Calculated properties

Q: What does LDA give for the antifluorite Li2Se (111) surface in Fm-3m (10.3 Å thick)?
A: The calculated band gap is 3.16 eV.

Q: What does PW91 give for Ta in Im-3m?
A: The density of states within about 0.4 eV of the Fermi level is 1.286 states/eV per atom.

Q: What does PBE give for the (100) surface of PbSiGe2 in Pmn21 (4.2 Å film)?
A: The mean distance to the nearest neighbour is 2.605 Å, the distance between the film's outermost nuclei is 3.116 Å and the shortest distance between two atoms is 2.487 Å.

Task: estimate the PBE result for the point defect V_{Si} (q = 0) in GeSiO4 in P21212 (supercell of 24 atoms).
Answer: net spin moment of the cell 4 μB and largest spin moment on one atom 0.477 μB

Task: estimate the MACE-MPA-0+D3(BJ) (machine-learned potential) result for the Li4PCl (11-20) surface in R-3m (10.5 Å thick).
Answer: surface energy 0.60 J/m²

Task: estimate the PBE0@PBE result for a free-standing 2D crystal of AgP2BiSe6 in R-3 (1L) (remark: doubtful: the k-mesh, or the interpolation on it, may be too coarse).
Answer: ionization potential 6.76 eV

Q: What does LDA give for the ZrCuSiAs (100) surface in P4/nmm (3.7 Å thick) (remark: doubtful: it includes the strain energy of another functional's geometry)?
A: The surface energy is 1.82 J/m².

Q: What does HSE06@PBE give for a sheet of CdCl2 in R-3m (5 layers)?
A: The calculated smallest direct gap is 4.938 eV.
Experiment gives bulk CdCl2 (R-3m) a band gap of 6.4 eV (single crystal, near-normal-incidence reflectance).

Q: What does rSCAN give for Bi substituting for Sn in GeSi2C2Sn in I-4m2 (1 in 5)?
A: The density of states within about 0.4 eV of the Fermi level is 0.122 states/eV per atom.

Q: What does revPBE give for Cu3Ni in Pm-3m (remark: doubtful: it includes the strain energy of another functional's geometry)?
A: The energy of mixing from Ni and Cu in the Fm-3m structure is 19.19 meV/atom.

Q: What does PBE give for the PtNiGe2 (100) surface in Pmn21 (7.3 Å thick)?
A: The density of states at the Fermi level is 0.460 states/eV per atom.

Q: What does PBE+D3(BJ) give for ZnAg in C2/m?
A: The density of states within about 0.4 eV of the Fermi level is 0.240 states/eV per atom.

Q: What does r2SCAN+rVV10 give for In3NAsSb in P1?
A: The calculated band gap is 0.00 eV.

Task: estimate the PBE result for PdNiAs in P31m.
Answer: lattice constant a 6.240 Å and lattice constant c 3.783 Å

Q: What does SevenNet-l3i5 (machine-learned potential) give for L10 NiZn in P4/mmm?
A: The volume is 12.1 Å³ per atom.
Measurements on it find a volume of 12.19 Å³/atom (diffraction).

Q: What does WC give for the alpha-W (110) surface (11.3 Å thick)?
A: The density of states within about 0.2 eV of the Fermi level is 0.724 states/eV per atom.